Calculated properties

## CaSe [R-3m]
B3LYP results
theoretical smallest direct gap: 3.798 eV
experiment: CaSe (NaCl structure, Fm-3m): smallest direct gap 4.9 eV (2 K, at X)

## NbZrInAl [P4mm]
GGA-PBEsol results
remark: doubtful
mean Fermi velocity: 4.136 10⁵ m/s

## CdBr2, ultrathin sheet
HSE06@PBE results
theoretical smallest direct gap: 4.401 eV

## Ni4Cu3 [I4/mmm]
GGA-PBEsol results
remark: without LO-TO splitting
top optical phonon: 271 cm⁻¹

## Zr3Co4Ge2Si2 [Immm]
r²SCAN results
elastic Debye temperature: 524.1 K

## β-MoB [Cmcm], -1.6% strain applied along the [010] axis
r²SCAN results
longest distance from B to its first shell of neighbours: 1.849 Å
mean transverse strain: 0.459 %

## Ta2MoGe2Si4 [C2], at a pressure of 6 GPa
rVV10 results
volume: 14.7 Å³ per atom

## delta-TiH2
DFT-LDA results
volume: 6.8 Å³ per atom
experiment: volume 7.42 Å³/atom (diffraction)

## Nb2WHfO8 [Cmmm], with the lattice vectors of Nb2WTiO8
GGA-PBEsol results
density of states within about 0.4 eV of the Fermi level: 0.417 states/eV per atom

## Ag4SnSiS6 [Cm], [100], [010] shear strain component = +3%
GGA-PBEsol results
theoretical band gap: 0.00 eV

## As2SSe2 [R-3m]
LAK results
hole mass (harmonic mean over directions): 0.727 m_e

## L10 NiPt
PBEsol+SOC results
density of states within about 0.2 eV of the Fermi level: 1.633 states/eV per atom
largest spin moment on one atom: 0.505 μB
largest orbital moment on one atom, in size: 0.053 μB
experiment: Ni0.5Pt0.5 (alloy, Fm-3m): ordered moment 0.28 μB (for Ni, magnetic diffuse neutron scattering)

## Li2PtCl6 [Fm-3m]
SevenNet-0+D3(BJ) (machine-learned potential) results
volume: 22.4 Å³ per atom

## Mg4Pt2GaSn [P-6m2]
r²SCAN results
energy of formation: -0.65 eV per atom

## Sc4SnAsTe2 [P2/m]
PET-OMat-S (machine-learned potential) results
shear modulus (Hill average): 34.39 GPa
Young's modulus (Hill average): 87.63 GPa
Poisson's ratio (Hill average): 0.274
longitudinal speed of sound in a polycrystal: 4.550 km/s
transverse speed of sound in a polycrystal: 2.539 km/s
elastic Debye temperature: 289.9 K

## MnPtPd2 [P4/mmm]
PET-OMat-S (machine-learned potential) results
remark: without LO-TO splitting
top optical phonon: 209 cm⁻¹

## Cd2SeTe [P3m1]
Stillinger-Weber (force field) results
volume: 30.7 Å³ per atom

## TaMnSe5 [P21/m], FM
DFT-LDA results
density of states within about 0.4 eV of the Fermi level: 0.487 states/eV per atom
spin polarisation near the Fermi level: 0.54 %
largest spin moment on one atom: 3.286 μB

## C12H30I4N2 [C2/m]
r²SCAN results
remark: without LO-TO splitting
top optical phonon: 3177 cm⁻¹
experiment: highest zone-centre phonon 3011 cm⁻¹ (ATR infrared)

## Hg3Sn2Se5 [I4/mmm]
TM results
remark: doubtful: it includes the strain energy of another functional's geometry
energy of formation: -0.25 eV per atom

## CrMnPt4Al2 [P4mm]
AM05 results
density of states within about 0.4 eV of the Fermi level: 0.523 states/eV per atom
largest spin moment on one atom: 3.557 μB

## In3GaAs4 [Amm2], ε_biax = +4.5% in the (001) plane
r2SCAN50 results
energy relative to the unstrained cell: 45.83 meV/atom
mean in-plane stress, positive in tension: 5.436 GPa

## NaNbS2 [P-6m2], -1% biaxial strain in the (0001) plane
HSE results
mean electron mass: 0.49 electron masses

## Sr3ZnO4 [Amm2]
MACE-MPA-0 (machine-learned potential) results
energy of formation: -2.36 eV per atom